First-principles data

- LaO<sub>3</sub>Y (space group P3m1, trigonal), pressure: 3 GPa: PET-MAD-S 1.6 (machine-learned potential) mean atomic volume 15 Å³ per atom
- ferroelectric NNaO<sub>2</sub>, -1% (010) biaxial strain: DFT-r2SCAN (remark: doubtful) electron band mass 2.58 m_e
- NiSbY (space group F-43m, cubic), pressure: 2 GPa: rSCAN mean atomic volume 21 Å³ per atom [expt.: NiSbY (F-43m) at ambient pressure: volume 20.96 Å³/atom (diffraction)]
- AlBTi<sub>2</sub> (space group P6<sub>3</sub>/mmc, hexagonal): DFT-PBEsol density of states within about 0.2 eV of the Fermi energy 0.696 states/eV per atom, arithmetic mean of the Voigt and Reuss shear moduli 75.32 GPa, polycrystalline Young's modulus (Hill) 185.9 GPa, elastic stiffness c11 210.4 GPa, elastic stiffness c12 82.74 GPa, elastic stiffness c13 59.21 GPa
- ferroelectric LiNbO3 (space group R3c), at 4 GPa: LAK mean atomic volume 11 Å³ per atom [expt.: LiNbO3 (R3c) at ambient pressure: volume 10.55 Å³/atom (diffraction)]
- T2-Al<sub>2</sub>C<sub>2</sub>Mg, -0.8% (11-20) biaxial strain: DFT-HSE06 calculated E<sub>g</sub> (direct) 3.923 eV
- ordered Ga<sub>0.5</sub>In<sub>0.5</sub>N (space group P-4m2, tetragonal): PBE0@PBE calculated E<sub>g</sub> (direct) 1.944 eV [expt.: Ga0.5In0.5N (alloy, wurtzite, P63mc): band gap 1.75 eV (film, 295 K, optical absorption)]
- K (space group Fm-3m): DFT-PBEsol elastic stiffness c44 2.75 GPa, direction-averaged ω<sub>p</sub> 4.223 eV, directionally averaged resistivity–mean free path product 21.84 10⁻¹⁶ Ω m², VRH Poisson's ratio 0.343 [expt.: K (Im-3m): plasma energy 3.84 eV (300 K, extrapolated from infrared, Drude fit from infrared), Poisson's ratio 0.381 (Voigt-Reuss-Hill average of measured elastic constants)]
- Al3P2N (space group P3m1): DFT-r2SCAN electron band mass 0.21 m_e
- CGeTi<sub>2</sub> MAX phase, pressure: 9 GPa: DFT-r2SCAN (remark: doubtful) density of states within about 0.2 eV of the Fermi energy 0.368 states/eV per atom
- Zr2HfC3 (space group P-3m1), on the lattice of Zr2TiC3: LDA (VWN) density of states within about 0.2 eV of the Fermi energy 0.142 states/eV per atom
- YSc2GaN4 (space group Cmmm): DFT-r2SCAN electron band mass 0.29 m_e